First-principles data

## CdP$_2$ (Pna2$_1$, no. 33)
DFT-HSE06 results
computed band gap: 2.12 eV
experiment: CdP2 (P43212): band gap = 2.02 eV (single crystal, 293 K)

## La$_4$Cu$_3$O$_4$S$_4$ (I$\bar{4}$2m, no. 121)
DFT-r2SCAN results
density: 5.84 g/cm³
energy above competing phases: 11 meV/atom
cohesive energy: 5.76 eV/atom
states at Fermi level: 0.43 per eV per atom

## GaGeSb (P$\bar{3}$m1, no. 164)
r²SCAN+rVV10 results
shear modulus: 36 GPa
Young's modulus: 90 GPa

## Sc$_5$Pb$_3$ (P6$_3$/mcm, no. 193), (10$\bar{1}$2) slab
DFT-r2SCAN results
work function: 3.88 eV

## murchisite (Cr$_5$S$_6$)
DFT-r2SCAN results
net magnetic moment: 0.31 μB per atom
experiment: saturation moment per atom = 0.05 μB (ordered NiAs type, maximum value, in ferrimagnetic state above 158 K)

## TlPaO$_3$ (Pm$\bar{3}$m, no. 221), (310) slab
DFT-r2SCAN results
surface energy: 0.90 J/m²

## Sc$_2$NiGa$_8$ (P4/mmm, no. 123), (112) slab, NM calculation
DFT-r2SCAN results
surface energy: 1.07 J/m²

## MgCrO$_4$ (Cmcm, no. 63)
DFT-r2SCAN results
density: 3.23 g/cm³
energy above competing phases: -81 meV/atom
cohesive energy: 5.02 eV/atom

## CaPt$_4$Ga$_2$ (P4$_2$/mnm, no. 136)
DFT-PBEsol results
formation energy: -0.76 eV per atom

## MgCu$_2$Ga$_3$ (Immm, no. 71)
DFT-r2SCAN results
formation energy: -0.11 eV per atom

## Be$_{15}$GeSi$_{16}$As$_{32}$ (I$\bar{4}$, no. 82)
r²SCANh results
formation energy: -0.26 eV per atom

## Ca2PtO4 (Cmmm)
a hybrid's calculation of manganese's light (HSE06 ΔSCF on r²SCAN+U's structure, scaled to measurement) results
energy of Mn²⁺'s emission: 2.025 eV

## Bi$_2$MgHfO$_6$ (R3, no. 146)
DFT-r2SCAN results
formation energy: -2.34 eV per atom

## Sr$_8$Cu$_7$BeF$_{32}$ (Immm, no. 71)
r²SCAN+U results
remark: the magnetic order is undecided
net magnetic moment: 0.02 μB per atom

## Ba$_2$Sn$_3$Sb$_6$ (Pnma, no. 62)
r²SCAN+rVV10 results
density: 6.11 g/cm³
energy above competing phases: -7 meV/atom
cohesive energy: 3.40 eV/atom

## Pd$_5$Au$_5$In$_2$ (C2/m, no. 12), (20$\bar{1}$) slab
DFT-r2SCAN results
work function: 4.49 eV